- HfSnS<sub>4</sub>, (110)-oriented slab, thickness ≈ 8 Å, indexed as {100} in the underlying cubic cell: r²SCAN conduction band minimum below the vacuum level 5.21 eV
- germanium-I, (110) surface, H-capped slab of thickness 10.2 Å: r²SCAN+rVV10 (remark: doubtful: it includes the strain energy of another functional's geometry) surface formation energy with respect to the bulk and H<sub>2</sub> molecules 0.443 J/m2
- titanium disilicide (#71): GGA-PBE lattice constant a 2.965 angstrom, b-axis lattice constant 3.413 angstrom, length of lattice vector c 8.415 angstrom, density ρ 4.056 g/cm^3, average nearest-neighbor distance ⟨d<sub>NN</sub>⟩ 2.644 angstrom, minimum nearest-neighbour distance 2.626 angstrom; vs experiment: TiSi2 (Fddd): density = 4.1 g/cm³
- SnSi<sub>11</sub> (#146), neutral V<sub>Si</sub> (site 7 of 7), Si-rich case, periodic cell with 24 atoms: r²SCAN defect formation enthalpy ΔH<sub>f</sub> 3.99 eV
- Ga4SbP3 (P-43m): optB88-vdW volume per atom 23.4 Å³ per atom
- Sn<sub>3</sub>GeTe<sub>4</sub> (#8), As<sub>Te</sub> (site 2 of 3), biaxial ε<sub>∥</sub> = +1.2% in (10-10) ({211} in cubic indices), 25% As: GGA-PBEsol theoretical energy gap between occupied and unoccupied states 0.000 eV
- GeSi<sub>2</sub>N<sub>4</sub> (#6), neutral V<sub>N</sub> (site 8 of 8), simulation box of 28 atoms: GGA-PBEsol (remark: doubtful) total spin magnetic moment of the cell 0.372 μ_B, maximum spin magnetic moment on a single atom 0.049 μ_B
- TaWS<sub>4</sub> (#164), neutral S<sub>W</sub>, 36 atoms per supercell, pure elements as reference: DFT-LDA (remark: doubtful: it includes the strain energy of another functional's geometry) defect formation enthalpy ΔH<sub>f</sub> 5.68 eV
- wurtzite magnesium telluride, (11-20) surface, 9.2 Å thin film: GGA-PBE conduction band minimum below the vacuum level 3.24 eV
- GeSiO<sub>4</sub> (#65), (010) surface, 6.1 Å thin film: MS2 VBM depth below vacuum 8.22 eV
- Zr3TaAl2C2 (P3m1): GGA-PBEsol lattice constant a 3.226 angstrom, length of lattice vector c 14.35 angstrom
- K5AuAs2 (P63/mmc), Se substituting for As, 1 in 8: RPBE theoretical energy gap between occupied and unoccupied states 0.000 eV
- β-tin silicon (#141), (001) surface, 7.9 Å thin film: GGA-PBEsol (remark: doubtful: it includes the strain energy of another functional's geometry) surface energy σ 1.13 J/m2; vs experiment: Si (Fd-3m): surface energy = 1.23 J/m² ({111} implied)
- Mo₃ReS₇Te (#156), neutral vacancy on the sulfur sublattice (site 6 of 7), 36-atom cell: rVV10 average DOS within approximately ±0.4 eV of the Fermi level 0.260 states/eV per atom
- cadmium chloride (#166), two-dimensional structure, 1 layer thick: PBE+D3(BJ) formation energy per atom -1.13 eV/atom
- TiNbGe<sub>2</sub>Si<sub>2</sub> (#5): PET-OMat-S (machine-learned potential) lowest zone-center optical phonon frequency (negative if imaginary) 127.5 1/cm
- δ′-dititanium nitride (#141): GGA-PBE lattice constant a 4.151 angstrom, length of lattice vector c 8.876 angstrom, density ρ 4.766 g/cm^3, average nearest-neighbor distance ⟨d<sub>NN</sub>⟩ 2.054 angstrom, minimum nearest-neighbour distance 2.054 angstrom; vs experiment: a = 4.14, c = 8.805 Å (α, tetragonal); Ti2N (P42/mnm): density = 4.913 g/cm³ (X-ray density)
- ScInAl<sub>2</sub>N<sub>4</sub> (#166), (11-20) surface, 7.7 Å thin film: GGA-PBE average nearest-neighbor distance ⟨d<sub>NN</sub>⟩ 2.038 angstrom, distance between the top and bottom atomic planes of the slab 6.753 angstrom, minimum nearest-neighbour distance 1.913 angstrom
- MoW<sub>2</sub>GeSi<sub>5</sub> (#8): rSCAN theoretical bandgap 0.00 eV
- TaNbCTe (#44), (100) surface, 9.6 Å thin film: vdW-DF-cx theoretical bandgap 0.00 eV
- Sn3Ge6Se4S2Te3 (Cm): HSE theoretical bandgap 0.69 eV
- SnSSe (#12): PBE+D3(BJ) theoretical largest eigenvalue gap in the neighborhood of the Fermi level 0.696 eV, theoretical energy gap between occupied and unoccupied states 0.696 eV; vs experiment: SnSSe (alloy, P-3m1): band gap = 1.59 eV (nanostructure, diffuse reflectance)
- Pt<sub>3</sub>ZnO<sub>6</sub> (#65): GGA-PBE lattice constant a 7.183 angstrom, b-axis lattice constant 10.03 angstrom, length of lattice vector c 3.212 angstrom, density ρ 10.72 g/cm^3, average nearest-neighbor distance ⟨d<sub>NN</sub>⟩ 2.030 angstrom, average distance d<sub>avg</sub> from O to the 3 nearest atoms 2.049 angstrom
- SnPbF<sub>4</sub> (#123): PET-MAD-S 1.6 (machine-learned potential) compression modulus 76 GPa
- TaNb<sub>3</sub>O<sub>10</sub> (#6): MACE-MPA-0 (machine-learned potential) (remark: doubtful) mixing enthalpy with respect to Pmmn Ta<sub>2</sub>O<sub>5</sub> and Pmmn Nb<sub>2</sub>O<sub>5</sub> 2.891 meV per atom
- tin carbide (#160): GGA-PBEsol lattice constant a 3.547 angstrom, length of lattice vector c 35.76 angstrom
- Ga<sub>2</sub>TeSe (#156): PBE+D3(BJ) VRH shear modulus G 18.17 GPa, Young's modulus E in the Hill approximation 45.21 GPa, elastic stiffness constant C<sub>11</sub> 79.16 GPa, elastic stiffness constant C<sub>12</sub> 21.01 GPa, elastic stiffness constant C<sub>13</sub> 13.16 GPa
- TiSiC2 (R3m), Zr substituting for Ti, 1 in 7: GGA-PBE lattice constant a 3.208 angstrom, length of lattice vector c 16.23 angstrom, average of the 4 shortest interatomic distances from the doping site 2.148 angstrom, relative change in volume per atom 1.825 %
- MgC2 (I4/mmm), (001) surface, 5.6 Å film: GGA-PBE VBM depth below vacuum 6.82 eV
- lutetium nickel borocarbide (#139), (100) surface, 3.5 Å thin film: GGA-PBE average DOS within approximately ±0.2 eV of the Fermi level 0.537 states/eV per atom
- In<sub>2</sub>GaAs<sub>2</sub>Sb (#156), (11-20) surface, 4.4 Å thin film: DFT-LDA conduction band minimum below the vacuum level 3.86 eV
- TaNbAl6 (C2/m): MACE-MPA-0 (machine-learned potential) VRH shear modulus G 116.4 GPa, Young's modulus E in the Hill approximation 281.3 GPa